DFT results

| Formula | Space group | Case | experiment | Method | Remark | Highest optical phonon frequency at Γ [cm-1] |
|---|---|---|---|---|---|---|
| trigonal ordered Sn₀.₂₅Si₀.₇₅ | P3m1 | - | - | GGA-PBEsol | without LO-TO splitting | 471 |
| cubic MnS (manganese sulfide) | Fm3̄m | - | MnS (rock salt, Fm-3m): highest zone-centre phonon 185 cm⁻¹ (infrared reflectance) | GGA-PBE | without LO-TO splitting | 227 |
| trigonal C₂SiTi | P3m1 | (0001)-plane biaxial strain: +2%, cell clamped out of plane | - | DFT-LDA | without LO-TO splitting | 702 |
| hexagonal Au₂Sr | P6/mmm | - | - | r²SCAN | without LO-TO splitting | 121 |
| orthorhombic ordered Mg₀.₇₅Hg₀.₂₅O | Cmmm | ε_biax = -0.75% in the (100) plane | - | GGA-PBE | without LO-TO splitting | 555 |
| cubic MgSr | Pm3̄m | lattice parameters set to SrHg values | - | GGA-PBE | without LO-TO splitting | 194 |
| Pt2Mo-type VNi2 | Immm | +1% uniaxial strain along [100] | - | MEAM (force field) | doubtful: it relaxed to a cell whose proportions differ from the given one's by over 8%; without LO-TO splitting | 401 |
| trigonal CaP₂Zn₂ | P3̄m1 | (101̄0)-plane biaxial strain: +3%, cell clamped out of plane | - | GGA-PBEsol | without LO-TO splitting | 280 |